Computed values

TiFeO3 (space group R3c) by LAK (remark: doubtful: it includes the strain energy of another functional's geometry) → formation energy -2.62 eV/atom [experiment: TiFeO3 (R-3): formation enthalpy -1207.1 kJ/mol (298 K)]
O₃Sc₂ (space group C2/m), at 4 GPa by PET-MAD-S 1.6 (machine-learned potential) → enthalpy relative to the R-3c structure 57.06 meV/atom
Eu2Ni12P7 (space group P-6) by PBE+U → magnetic moment 0.00 μB/atom
B2 NiSi (space group Pm-3m) by GFN1-xTB (tight binding) → volume 13.0 Å³/atom [experiment: NiSi (Pnma): volume 12.15 Å³/atom (diffraction)]
MgZnO2 (space group P-4m2), -0.75% biaxial strain in the (001) plane by DFT-r2SCAN → volume 11.8 Å³/atom
ordered Hf₀.₅Ti₀.₅N (space group P6̄m2) by DFT-PBEsol (remark: without LO-TO splitting) → highest zone-center phonon 691 cm-1
Pt₃SSe₅ (space group P3m1) by DFT (LDA) (remark: doubtful: it includes the strain energy of another functional's geometry) → formation energy -0.43 eV/atom
B3P2As (space group I-4m2), +0.5% uniaxial strain along [100] by DFT (LDA) → electron effective mass 0.33 m_e
BTi (space group Pnma) by optB86b-vdW → density of states within about 0.2 eV of the Fermi level 0.516 states/eV per atom
ordered Si₁.₅Ge₀.₅C (space group Pmm2), -0.8% biaxial strain parallel to (010) by DFT-PBEsol (remark: doubtful: the k-mesh, or the interpolation on it, may be too coarse) → volume 12.9 Å³/atom
GaN₂Y (space group R3̄m) by PET-MAD-S 1.6 (machine-learned potential) → shear modulus (Hill average) 60.12 GPa, Young's modulus (Hill average) 162.7 GPa, elastic constant C11 327.2 GPa, elastic constant C12 138.6 GPa, elastic constant C13 94.21 GPa, elastic constant C33 351.1 GPa
t-O₂Zr, under uniaxial strain of +3.6% in the [110] direction, other dimensions fixed by DFT-r2SCAN → computed band gap 4.27 eV [experiment: unstrained O2Zr (tetragonal, P42/nmc): band gap 5.8 eV]
Sr2CoMnO5 (space group P4/mmm), +2.4% uniaxial strain along [001] by MACE-MPA-0 (machine-learned potential) → volume 13.3 Å³/atom
ordered Ga₀.₈₇₅Al₀.₁₂₅As (space group Cm), -1% biaxial strain parallel to (100) by GFN1-xTB (tight binding) → energy relative to the unstrained cell 1.516 meV/atom, mean in-plane stress, positive in tension -1.118 GPa
AsMn₂PS₆, 2D sheet by SCAN → largest spin moment on one atom 4.026 μB
Ge₄Pb (space group I4̄m2), +3.6% biaxial strain parallel to (001) by DFT-PBEsol → strain normal to the (001) plane -3.424 %
ordered Ge₁.₅Si₁.₅N₄ (space group Pm), +3% shear, axes [100] and [010] by DFT (LDA) → electron effective mass 0.39 m_e
AuCl₂Na (space group Amm2) by DFT (LDA) → density of states within about 0.2 eV of the Fermi level 0.102 states/eV per atom
ordered Sn₀.₁₂₅Si₀.₈₇₅ (space group P4̄3m) by GFN1-xTB (tight binding) (remark: without LO-TO splitting) → highest zone-center phonon 437 cm-1
Y2Mn2O7 (space group Fd-3m) by DFT-PBEsol → volume 10.9 Å³/atom [experiment: volume 11.06 Å³/atom (298 K, diffraction)]
CaFeO₂ (space group P4/mmm) by DFT-PBE → magnetic moment 0.77 μB/atom
β-Si3N4 (space group P63/m) by BLYP → electron effective mass 0.51 m_e [experiment: Si3N4 (amorphous): electron mass 0.5 m_e (film, approximate value)]
Ca2NH (space group P-3m1) by DFT-PBEsol → lattice constant a 3.465 Å, lattice constant c 6.076 Å, density 2.501 g/cm³, mean distance to the nearest neighbour 2.445 Å, shortest distance from Ca to its first shell of neighbours 2.371 Å, longest distance from Ca to its first shell of neighbours 2.668 Å
B2 AlNi (space group Pm3̄m) by AM05 → volume 11.8 Å³/atom [experiment: volume 11.96 Å³/atom (diffraction)]